First-principles data

crystal  symmetry  case  theory  remark  result  expt.
beta-VTeO$_4$  -  -  HSE  -  average volume per atom 14.2 A^3/atom  volume 13.41 Å³/atom (diffraction)
monoclinic Ni$_4$B$_3$  -  boron interstitial  r²SCAN  -  B binding energy (one added atom) -0.87 eV; relaxation volume Ω$_{rel}$ of an interstitial boron atom 6.8 Å^3; change in the cell's net magnetic moment due to a single boron interstitial 0.00 μB  -
chalcopyrite CdGeP$_2$  I$\bar{4}$2d  -  derived from HSE06, and from the study of doping limits (r²SCAN, against HSE06's band edges)  -  Fermi energy range ΔE$_F$ between the two doping limits 1.73 eV  -
orthorhombic GaScTe$_3$  Cmc2$_1$  -  the study of doping limits (r²SCAN+rVV10, against HSE06's band edges)  -  n-type doping limit below the conduction band minimum -0.10 eV; lowest Fermi level attainable by p-type doping, referenced to the VBM -0.38 eV  -
orthorhombic HfCs$_2$Se$_3$  Cmcm  -  r²SCAN+rVV10  -  shear modulus G 10 GPa; Young's modulus E 26 GPa  -
tetragonal ZnSrAsF  P4/nmm  -  a fit to the RPA's screening (on r²SCAN's bands)  -  inverse screening length 1.25 Å⁻¹  -
CaMgPd  Pnma  -  r²SCAN  -  heat of formation -0.60 eV atom⁻¹  -
(30$\bar{3}$1) hexagonal Cd$_2$Ag$_3$Ba surface  P6/mmm  -  r²SCAN  -  workfunction 3.23 eV  -
triclinic Hf$_{16}$CrZn$_{15}$O$_{48}$  P1  -  r²SCAN  the magnetic order is undecided  largest atomic magnetic moment 3.01 μB; saturation magnetic polarisation J$_s$ 0.05 T; lowest energy among non-FM spin configurations, referenced to FM 0.0 meV per magnetic atom  -
(02$\bar{2}$1) rhombohedral Al$_{12}$ZnSr$_7$O$_{24}$Se$_2$ surface  R3m  -  r²SCAN  may be polar  surface energy per unit area 1.30 J/m^2  -
(10$\bar{1}$4) hexagonal NiZr$_2$P$_2$ surface  P6$_3$/mmc  -  RPBE  -  H adsorption energy (RPBE) -0.95 eV  -
Cu2CdSnS4  I-4  -  HSE  -  theoretical energy band gap 1.05 eV  Cu2CdSnS4 (tetragonal, I-42m): band gap 1.4 eV
(20$\bar{2}$3) hcp Hf surface  -  -  r²SCAN+rVV10  -  surface energy per unit area 2.29 J/m^2  -
LaZnPb  P63/mmc  -  r²SCAN  -  average volume per atom 27.3 A^3/atom  -
hexagonal CuLa$_3$SiSe$_7$  P6$_3$  -  r²SCAN  -  magnetic moment per atom 0.00 Bohr magnetons per atom  -
Ag2BeSiO4  Pca21  (101) surface  r²SCAN  -  surface energy per unit area 0.76 J/m^2  -